| compound | space group | system | method | remark | result | experiment |
|---|---|---|---|---|---|---|
| CsPbCO3F | P-6m2 | +1.5% biaxial strain in the (0001) plane, other dimensions held | PBEsol+SOC | without LO-TO splitting | highest phonon wavenumber at q = 0 (without LO–TO splitting) 1396 cm⁻¹ | unstrained CsPbCO3F (P-6m2): highest zone-centre phonon 1407 cm⁻¹ (vibrational spectroscopy) |
| 1T-manganese diselenide | - | under biaxial strain of +2.25% in the (0001) plane | r2SCAN meta-GGA | - | computed band-gap energy 0.0 eV | - |
| Mg3SSeTe | Cm | - | r2SCAN meta-GGA | - | unit-cell edge length a 14.13 angstrom; b-axis lattice constant 4.260 angstrom; c lattice constant 5.988 angstrom; mass density 3.168 g cm⁻³; average nearest-neighbour interatomic distance 2.536 angstrom; average distance from Mg to its 4 nearest neighbors 2.611 angstrom | - |
| BeInAlTeSe3 | P1 | - | r2SCAN meta-GGA | - | formation energy -0.8 eV per atom | - |
| Ta8Au | No. 139 | - | DFT-LDA | - | D(E) averaged from about 0.2 eV below to about 0.2 eV above EF 0.809 states/eV per atom | - |
| ordered SnS1.5Te0.5 | No. 156 | - | HSE06 hybrid DFT | doubtful: it includes the strain energy of another functional's geometry | formation energy -0.2 eV per atom | - |
| molybdenum diboride (MoB2) | No. 141 | in the TaB2 lattice | LAK | - | D(E) averaged from about 0.2 eV below to about 0.2 eV above EF 0.456 states/eV per atom | - |
| NaRhS2 | No. 164 | ε_[11-20] = +2%, uniaxial | GGA-PBEsol | doubtful | low-frequency dielectric constant 14 | - |
| BaPt4Zn | No. 216 | - | GGA-PBEsol | - | formation energy -0.4 eV per atom | - |
| AuAsO4 | No. 82 | - | GGA-PBEsol | - | second-order elastic constant C33 54.71 GPa; second-order elastic constant C44 27.60 GPa; Poisson's ratio (Voigt–Reuss–Hill average) 0.236; longitudinal sound velocity vl (polycrystalline) 3.749 km s⁻¹; vt (polycrystal) 2.204 km s⁻¹; elastic-constant Debye temperature TD 304.8 K | - |
| ordered In0.5Al0.5As0.5Sb0.5 | No. 160 | - | TM | - | computed band-gap energy 0.0 eV | - |
| wurtzite InP | P63mc | -1.6% uniaxial strain along [11-20] | GGA-PBEsol | - | volume per atom 25 Å3/atom | unstrained InP (F-43m): volume 25.03 Å³/atom (diffraction) |
| tin diselenide (SnSe2) | No. 122 | ε_[110] = -1.5%, uniaxial | r2SCAN meta-GGA | without LO-TO splitting | highest phonon wavenumber at q = 0 (without LO–TO splitting) 243 cm⁻¹ | - |
| Al3BN4 | No. 215 | (110) in-plane biaxial strain of +1%, no out-of-plane cell relaxation | DFT-LDA | - | energy relative to the unstrained structure 3.309 meV per atom; average in-plane stress (tensile positive) 5.762 GPa | - |
| LiCuSc2Te4 | No. 121 | - | SevenNet-0 (machine-learned potential) | without LO-TO splitting | highest phonon wavenumber at q = 0 (without LO–TO splitting) 263 cm⁻¹ | - |
| ordered CsRb0.5K0.5ClF | No. 10 | - | PET-MAD-S 1.6+D3(BJ) (machine-learned potential) | doubtful: the cell is unstable against strain in DFT | Hill-averaged shear modulus GH 9.53 GPa; Hill Young's modulus EH 24.59 GPa; Poisson's ratio (Voigt–Reuss–Hill average) 0.289; longitudinal sound velocity vl (polycrystalline) 3.141 km s⁻¹; vt (polycrystal) 1.710 km s⁻¹; elastic-constant Debye temperature TD 179.3 K | - |
| SrSnWO6 | No. 149 | - | r2SCAN+D3(BJ)-ATM | - | formation energy -2.4 eV per atom | - |
| YWN3 | R3c | at 10 GPa | GGA-PBEsol | - | volume per atom 11 Å3/atom | - |
| ordered Cs0.25Rb0.5Na0.25F | No. 44 | - | GGA-PBEsol | - | formation energy -2.6 eV per atom | - |
| Hf4AlAsN2 | No. 187 | - | HISS | - | computed band-gap energy 0.0 eV | - |
| chalcopyrite copper indium telluride | - | - | GGA-PBEsol | without LO-TO splitting | highest phonon wavenumber at q = 0 (without LO–TO splitting) 180 cm⁻¹ | - |
| ordered Cd0.25Hg0.25Zn0.5S | No. 160 | ε_[11-20] = -1.5%, uniaxial | Stillinger-Weber (force field) | without LO-TO splitting | highest phonon wavenumber at q = 0 (without LO–TO splitting) 454 cm⁻¹ | - |
| PbGe3O8 | No. 10 | - | PET-MAD-S 1.6 (machine-learned potential) | - | lowest Γ-point phonon frequency excluding acoustic modes (imaginary reported as negative) 107.5 cm⁻¹; lattice thermal conductivity (κxx + κyy + κzz)/3 at room temperature 14.51 W/m·K; average lattice thermal conductivity of the isotopically pure crystal at room temperature 14.71 W/m·K | - |
| ordered Mg0.4Zn0.6S0.8Se0.2 | No. 119 | - | MACE-MPA-0+D3(BJ) (machine-learned potential) | - | incompressibility 67 GPa | - |
| SrZn2Ag3 | No. 191 | - | TM | - | D(E) averaged from about 0.2 eV below to about 0.2 eV above EF 0.294 states/eV per atom | - |
| AgLiHgSiS4 | No. 82 | - | SevenNet-l3i5 (machine-learned potential) | - | incompressibility 44 GPa | - |
| LiYTe2 | No. 123 | - | HSE06 hybrid DFT | - | mass density 5.127 g cm⁻³; average nearest-neighbour interatomic distance 2.984 angstrom; unit-cell edge length a 4.365 angstrom; c lattice constant 5.968 angstrom; mean bond length between the Te site and its 6 nearest neighbours 3.052 angstrom | - |
| PdPt3Zn4 | No. 123 | - | HSE06 hybrid DFT | - | formation energy -0.7 eV per atom | - |
| magnesium telluride (MgTe) | No. 216 | ε_[001] = +1%, uniaxial | GGA-PBEsol | - | volume per atom 33 Å3/atom | unstrained MgTe (P63mc): volume 33.00 Å³/atom (diffraction) |
| W4Nb3 | No. 166 | - | PET-OMAD-S (machine-learned potential) | - | incompressibility 226 GPa | - |
| Al4AsSb3 | I-42m | - | vdW-DF2 | without LO-TO splitting | highest phonon wavenumber at q = 0 (without LO–TO splitting) 323 cm⁻¹ | - |
| MgMoN2 | No. 194 | under biaxial strain of -4.5% in the (10-10) plane | DSH | - | computed lowest direct band-gap energy E_dir 2.052 eV | - |